Calculated properties

Mn2LiO4 (No. 12); r2SCAN+U; calculated E_gap 0.21 eV; vs measured: Mn2LiO4 (Fd-3m): band gap = 1.2 eV
orthorhombic perovskite MnCeO3; r2SCAN; V/N 12.1 Å³ per atom
FeNiNa2O4 (No. 12); r2SCAN+U; V/N 10.2 Å³ per atom
AgBS3 (No. 14); PBEsol; net spin moment 0.00 μ_B/atom
Mn2FeGe3 (Cmmm); r2SCAN; net spin moment 1.03 μ_B/atom
TiHf3Te2 (No. 12); PBEsol; V/N 22.3 Å³ per atom
Co2LiF6 (No. 102); r2SCAN+U; net spin moment 0.00 μ_B/atom
HfNiB2 (Pnma); r2SCAN; V/N 10.1 Å³ per atom
PdTcF6 (P42nm); HSE06; V/N 14.7 Å³ per atom
Zr2Ir7Te (I4/mmm); PBE; calculated density 15.33 g/cc; energy above the lowest-energy combination of other phases 16 meV/atom; cohesive energy of the solid 7.23 eV atom⁻¹; N(E_F) 0.71 per eV per atom
ErRbO2 (No. 166); r2SCAN (remark: 4f levels left out); calculated E_gap 4.15 eV
Mn4CsAsTe3 (No. 12); r2SCAN+rVV10; formation enthalpy -0.68 eV atom⁻¹